DFT results

We ran r2SCAN+rVV10 on Br6CaGe2 [P-31m] and found that its formation energy is -1.1 eV/atom. When germanium diphosphide (GeP2) [I-42m] is calculated with r2SCAN+rVV10, the formation energy is 0.0 eV/atom. We ran HSE06+D3 on bismuth sulfochloride (BiSCl) [Pmmn] and found that its formation energy is -0.7 eV/atom. Measurements on BiSCl (Pnma) find a formation enthalpy of -208 kJ/mol (give or take 0.023, at 298 K, from decomposition pressures). We ran r2SCAN meta-GGA on F4K3Na [R-3m] and found that its formation energy is -2.9 eV/atom. When SrPt3As [P4mm] is calculated with DFT (PBE), the formation energy is -0.7 eV/atom. We ran r2SCAN+rVV10 on CBTSe (BaCu2SnSe4) [Ama2] and found that its formation energy is -0.9 eV/atom. When YCuZn2O4 [P-3m1] is calculated with r2SCAN meta-GGA, the formation energy is -2.1 eV/atom. We ran r2SCAN meta-GGA on Sr3MgNb2O9 [P-3m1] and found that its formation energy is -3.2 eV/atom. When Ba2O10Ta3Tl [P4/mmm] is calculated with r2SCAN meta-GGA, the formation energy is -3.0 eV/atom. When sodium metavanadate (NaVO3) [Cc] is calculated with r2SCAN meta-GGA, the formation energy is -2.4 eV/atom. Measurements on NaVO3 (C2/c) find a formation enthalpy of -1148 kJ/mol (298 K, Barin's thermochemical tables). When AgCd2Pd [Fm-3m] is calculated with r2SCAN meta-GGA, the formation energy is -0.3 eV/atom. We ran r2SCAN meta-GGA on AgNaS4Y2 [R-3m] and found that its formation energy is -1.8 eV/atom. We ran r2SCAN+rVV10 on BaBiCd [P-6m2] and found that its formation energy is -0.7 eV/atom. We ran r2SCAN meta-GGA on rubidium auride (RbAu) [P-4m2] and found that its formation energy is -0.3 eV/atom. When Ba4IP2 [R-3m] is calculated with optB86b-vdW, the formation energy is -1.2 eV/atom. When AuORb [I4/mmm] is calculated with HSE06 hybrid DFT, the formation energy is -0.8 eV/atom.